First-principles data

[DFT-PBE] orthorhombic GdOBr (gadolinium oxide bromide) [Pmmn]: volume = 27.9 Å³/atom
[hybrid DFT (HSE06)] vacancy-ordered double perovskite caesium hafnium iodide: volume = 47.1 Å³/atom; vs expt.: volume = 43.46 Å³/atom (diffraction)
[DFT (r2SCAN)] tetragonal FeK2CsH6 [I4/mmm]: formation energy = -0.17 eV/atom
[r2SCAN with independent particles and HSE06's gap, where absorption reaches 1 per μm] rhombohedral IrAg2LiF6 [R-3], gap: HSE06, wavelength: 589, thickness: 500 (remark: by direct transitions alone, 0.53 eV above the indirect gap): photon energy at which absorption reaches 1 per μm = 3.58 eV
[DFT (r2SCAN)] rhombohedral Sc7Cl12 [R3]: largest atomic moment = 0.52 μB, magnetisation = 0.00 T
[DFT-PBE] hexagonal Nb2ZrB6 [P6/mmm]: bulk modulus = 270 GPa
[DFT (r2SCAN)] rhombohedral Mn5Na2As4 [R-3m]: calculated least direct gap = 0.71 eV
[PBE+U] rhombohedral VFe3O6 [R-3]: volume = 10.4 Å³/atom
[DFT-PBEsol] SmTlPb2 [P4/mmm]: volume = 27.4 Å³/atom
[DFT (r2SCAN)] cubic InMgSc [F-43m]: density = 3.92 g/cm³, energy above competing phases = 168 meV/atom, cohesive energy = 2.93 eV/atom
[r2SCAN+U] Li2Mg2V3F12 [P-31m]: formation energy = -3.21 eV/atom
[DFT (r2SCAN)] monoclinic Mn2Co2OS3 [C2]: lead of parallel spins over the best other order = -260 meV per magnetic atom